Simulation summary

## GeSi6C (P3m1)
PBEsol results
volume: 17.8 Å³ per atom

## chalcopyrite AlLiTe2
optB88-vdW results
volume: 30.3 Å³ per atom

## rhombohedral Ga3O6Sc (R-3)
GFN1-xTB (tight binding) results
volume: 10.3 Å³ per atom

## monoclinic Ag3AlGa2O6 (C2/m)
MACE-MPA-0 (machine-learned potential) results
volume: 12.2 Å³ per atom

## tetragonal As4In2MgSn (I-42m), at p = 2 GPa
PBE0+SOC results
volume: 27.1 Å³ per atom

## monoclinic HgMg2N2 (C2/m)
r²SCANh results
volume: 14.8 Å³ per atom

## SrCaLa2Pt8 (C2/m)
HISS results
volume: 22.8 Å³ per atom

## tetragonal CHf2O (I41/amd)
r2SCAN results
volume: 12.2 Å³ per atom

## rhombohedral GeSbTe3 (R3m), uniaxial strain ε = -0.8% along [1-100]
LDA results
volume: 28.8 Å³ per atom

## trigonal CaCu2Te2 (P-3m1)
HSE06 results
volume: 24.1 Å³ per atom

## Ca2Pt3Au3Al4 (Cmmm)
MS-PBEl results
volume: 18.4 Å³ per atom

## tetradymite (Te2Bi2S) (R-3m)
BEEF-vdW results
volume: 34.2 Å³ per atom
measured: volume 32.29 Å³/atom (diffraction)